First-principles data

(11-20) CuPt-type In0.5Al0.5P surface, 6.1-Å-thick slab by PBEsol → IP 5.47 eV
(1 0 0) alpha-PbO2 surface in Pbcn, orthorhombic, 7.6-Å-thick slab by PBE (remark: doubtful: it includes the strain energy of another functional's geometry) → γ_surf 1.23 J/m^2
(11-20) CoFe surface in R-3m, rhombohedral, 5.0-Å-thick slab by PBEsol (remark: doubtful) → density of states N(E) averaged over approximately EF ± 0.2 eV 1.122 states/eV per atom, spin polarisation in the vicinity of the Fermi level -67.58 %
(1 1 0) KFe2S3 surface in Cmcm, orthorhombic, 20.0-Å-thick slab by PBEsol (remark: doubtful) → γ_surf 0.17 J/m^2
(0 0 1) B20 NiSi surface in P213, cubic, 9.0-Å-thick slab by PBEsol → density of states N(E) averaged over approximately EF ± 0.2 eV 0.360 states/eV per atom
rock-salt ScN in Fm-3m, neutral Sc vacancy, 32-atom cell by PBE → theoretical width of the largest electronic gap close to EF 0.400 eV, theoretical energy gap between occupied and unoccupied states 0.000 eV; vs expt.: undoped ScN (rock salt, Fm-3m): band gap 1.2 eV (ARPES)
Si4C3Ge in Amm2, orthorhombic, neutral Ge self-interstitial, 48-atom supercell by r2SCAN → maximum atomic displacement in the host lattice 1.278 Å
Y3InN4 in R-3m, Sn substituting for Y (site 1 of 2), 1 in 12 by LAK (remark: doubtful: it includes the strain energy of another functional's geometry) → substitution energy 5.35 eV
LiInS2, (11-20)-oriented film, roughly 8 angstroms thick, using the ordered phase's crystallographic axes, outermost sulfur atoms replaced by selenium by HSE06@PBE → IP 6.91 eV
FeCo3 in Fm-3m, cubic by PBE → formation energy from the elements 0.03 eV/atom
(1 1 0) ordered Ge0.5Si0.5O2 surface in I41md, tetragonal, 4.3-Å-thick slab by RPBE → γ_surf 0.57 J/m^2
(0 1 0) WSiGe surface in Pmmn, orthorhombic, 16.1-Å-thick slab by PBEsol → density of states N(E) averaged over approximately EF ± 0.2 eV 0.569 states/eV per atom